DFT-r2SCAN gives orthorhombic Rb$_2$Zn$_5$As$_4$ (Cmcm) a volume of 22 Å³/atom. In the lab, it shows a volume of 22.12 Å³/atom (173 K, diffraction).

DFT-r2SCAN gives tetragonal Ca$_2$Cu$_3$ZnSi$_4$ (P$\bar{4}$m2) a volume of 16 Å³/atom.